Calculated properties

compound; space group; case; theory; remark; ω_max(Γ) [cm-1]; experiment
RuNi2Ag; R-3m; -; r2SCAN meta-GGA; without LO-TO splitting; 257; -
CaAuLi; Imm2, No. 44; under 4.5 GPa pressure; PET-OMat-S (machine-learned potential); without LO-TO splitting; 404; -
Ga2AlAsSb2; P3m1, No. 156; -; DFT (PBEsol); without LO-TO splitting; 351; -
Hf2InC MAX phase; P63/mmc; -; DFT (PBEsol); without LO-TO splitting; 615; -
ZnTa2N4; Fd-3m; -; r2SCAN+D3(BJ)-ATM; without LO-TO splitting; 763; -
GeSi4C4Sn; I-4, No. 82; -; vdW-DF2; without LO-TO splitting; 686; -
CaInF6; Fm-3m, No. 225; -; PET-MAD-S 1.6 (machine-learned potential); without LO-TO splitting; 540; -
CsNaS; R-3m; -; DFT (PBEsol); without LO-TO splitting; 225; -
Cu2AlBS4; I-4, No. 82; -; optB88-vdW; without LO-TO splitting; 581; -
SnSe (tin selenide); R-3m, No. 166; at the lattice parameters of GeSe; BEEF-vdW; "doubtful: it relaxed to a cell whose proportions differ from the given one's by over 8%; without LO-TO splitting"; 220; -
CuAgZnGeS4; I-4, No. 82; shear strain of +3.38% between the [110] and [001] directions; HSE06 hybrid DFT; without LO-TO splitting; 381; -
rock-salt zinc oxide; -; +1% strain applied along the [001] axis; rigid-ion Morse (force field); without LO-TO splitting; 343; unstrained ZnO (P63mc): highest zone-centre phonon 551.7 cm⁻¹ (single crystal, 10 K, inelastic neutron scattering)
CuGePSe; R3m, No. 160; at the lattice parameters of CuGePS; HSE06 hybrid DFT; without LO-TO splitting; 427; -
CuAu-ordered copper indium sulfide; -; -; DFT-LDA; without LO-TO splitting; 315; CuInS2 (I-42d): highest zone-centre phonon 328 cm⁻¹ (infrared spectroscopy)
BaMnGa2Ge; P4/mmm, No. 123; (100) biaxial strain, ε = +2.4%; MACE-MPA-0 (machine-learned potential); without LO-TO splitting; 258; -
CaZn3Te4; Pm; -; DFT (PBEsol); without LO-TO splitting; 225; -